{"formula": "Sc2TiN3", "sg": "I4/mmm", "xc": "SevenNet-0 (machine-learned potential)", "volume per atom [Å³ per atom]": 10.8}
{"formula": "PbLaFeSnO₆", "sg": "No. 7", "xc": "PET-OMat-S (machine-learned potential)", "remark": "not the ground state", "volume per atom [Å³ per atom]": 13.3}
{"formula": "CuVF6", "sg": "R-3", "xc": "GAM", "volume per atom [Å³ per atom]": 13.4}
{"formula": "ZrSnTe₄", "sg": "No. 36", "xc": "r2SCAN+D3(BJ)", "volume per atom [Å³ per atom]": 31.9}
{"formula": "Sr2CuPd3P4", "sg": "P-4m2", "case": "-1.5% biaxial strain in the (001) plane", "xc": "DFT-r2SCAN", "volume per atom [Å³ per atom]": 17.7}
{"formula": "CoCu₂Al₄", "sg": "No. 12", "case": "ε_biax = +3% in the (001) plane", "xc": "DFT-r2SCAN", "volume per atom [Å³ per atom]": 13.3}
{"formula": "Zr₃O", "sg": "No. 167", "case": "+1.5% [112̄0] uniaxial strain", "xc": "DFT-r2SCAN", "volume per atom [Å³ per atom]": 18.1, "experimental value": "unstrained Zr3O (R-3c): volume 17.83 Å³/atom (diffraction)"}
{"formula": "Cd3GeO4", "sg": "P1", "xc": "PBEsol+D3(BJ)", "volume per atom [Å³ per atom]": 15.7}
{"formula": "Hf₅Zn₄Al", "sg": "No. 123", "xc": "MS-B86bl", "volume per atom [Å³ per atom]": 17.8}
{"formula": "TlF (thallous fluoride)", "sg": "No. 57", "xc": "rev-vdW-DF2", "volume per atom [Å³ per atom]": 21.6, "experimental value": "volume 21.68 Å³/atom (diffraction)"}
{"formula": "magnesium aluminium oxide spinel", "case": "ε_biax = -1% in the (110) plane", "xc": "rigid-ion Morse (force field)", "volume per atom [Å³ per atom]": 9.3, "experimental value": "unstrained MgAl2O4 (Fd-3m): volume 9.45 Å³/atom (diffraction)"}
{"formula": "HfTa2Ge2", "sg": "P4/mbm", "case": "-1% uniaxial strain along [110]", "xc": "DFT-PBEsol", "volume per atom [Å³ per atom]": 16.7}